Simulation summary

WC run on Ba₃GeS₄ (#123) finished: theoretical direct gap Eg,dir = 1.352 eV
GGA-PBEsol run on Rb2K2AgAuP2 (Pm), +0.75% biaxial strain in the (010) plane finished: theoretical direct gap Eg,dir = 1.004 eV
GW (G0W0@r²SCAN) run on InSe (P63mc) finished: theoretical direct gap Eg,dir = 1.331 eV [observed: InSe (hexagonal layered): smallest direct gap 1.4 eV]
TPSS run on K3In2Br5 (I4/mmm) finished: theoretical direct gap Eg,dir = 1.946 eV
HSEsol run on CuAgGa₄As₂Te₄ (#21), P = 2 GPa finished: theoretical direct gap Eg,dir = 0.797 eV
evGW0@r²SCAN run on NaGeP (#186) finished: theoretical direct gap Eg,dir = 2.287 eV
HSE06 run on Th₂ZrO₆ (#164) finished: theoretical direct gap Eg,dir = 5.604 eV
DD-RSH-CAM run on Sr3ZnS4 (P4/mmm) finished: theoretical direct gap Eg,dir = 2.918 eV
TASK run on Al₂Hf₂O₇ (#12) finished: theoretical direct gap Eg,dir = 5.468 eV
evGW0@r²SCAN run on Ca₃Ga₂O₆ (#139) (remark: doubtful: the differences between the cells may be largely numerical noise or rounding) finished: theoretical direct gap Eg,dir = 4.605 eV
HLE17 run on KCuSe (P4/nmm) finished: theoretical direct gap Eg,dir = 1.603 eV
HSE06 run on Bi₂O₂Se (#139) finished: theoretical direct gap Eg,dir = 2.186 eV, directionally averaged hole effective mass (harmonic mean) = 0.457 mₑ [observed: hole mass 2.41 m_e (single crystal, longitudinal, ARPES)]